First-principles data

1. Ni4LaCsP4 [P4/nmm, No. 129]: DFT (r2SCAN) modulus of rigidity 37 GPa, Young's modulus (Y) 93 GPa
2. AgSr2O3 [Immm, No. 71]: DFT (r2SCAN) modulus of rigidity 51 GPa, Young's modulus (Y) 130 GPa
3. Cu2ZnP8 [P21/c]: DFT (r2SCAN) modulus of rigidity 48 GPa, Young's modulus (Y) 120 GPa
4. B2 AlRu [Pm-3m, No. 221]: DFT (r2SCAN) modulus of rigidity 117 GPa, Young's modulus (Y) 299 GPa [expt.: shear modulus = 106 GPa (polycrystal, experimental column of Table 8), Young's modulus = 267 GPa (B2)]
5. Ga2GeTe [I-42d]: r²SCAN+rVV10 modulus of rigidity 34 GPa, Young's modulus (Y) 84 GPa
6. IrPtCsTe3 [C2/m, No. 12]: DFT (r2SCAN) modulus of rigidity 14 GPa, Young's modulus (Y) 39 GPa
7. AuIrS2 [R-3m]: DFT (r2SCAN) modulus of rigidity 41 GPa, Young's modulus (Y) 111 GPa
8. D022 TaNi3 [I4/mmm]: DFT (r2SCAN) modulus of rigidity 105 GPa, Young's modulus (Y) 274 GPa
9. AlGaZn6Sb4Te5 [P21, No. 4]: r²SCAN+rVV10 modulus of rigidity 25 GPa, Young's modulus (Y) 65 GPa
10. Lu5Zr2TiN8 [C2/m]: DFT-PBEsol modulus of rigidity 167 GPa, Young's modulus (Y) 399 GPa
11. Pr2Sn2O7 [Fd-3m]: r²SCAN+rVV10 modulus of rigidity 93 GPa, Young's modulus (Y) 239 GPa
12. CuLiCl4 [P21/c, No. 14]: r²SCAN+U+rVV10 modulus of rigidity 11 GPa, Young's modulus (Y) 29 GPa
13. Ge2Te3 [R-3, No. 148]: r²SCAN+rVV10 modulus of rigidity 10 GPa, Young's modulus (Y) 25 GPa
14. Zr3B4C [R-3m, No. 166]: DFT-PBEsol modulus of rigidity 220 GPa, Young's modulus (Y) 509 GPa
15. ordered Sn0.5Ge0.5Te [P2/m, No. 10]: DFT (r2SCAN) modulus of rigidity 13 GPa, Young's modulus (Y) 31 GPa
16. Li5Sr2Mg2O2F9 [P21/m]: DFT (r2SCAN) modulus of rigidity 47 GPa, Young's modulus (Y) 119 GPa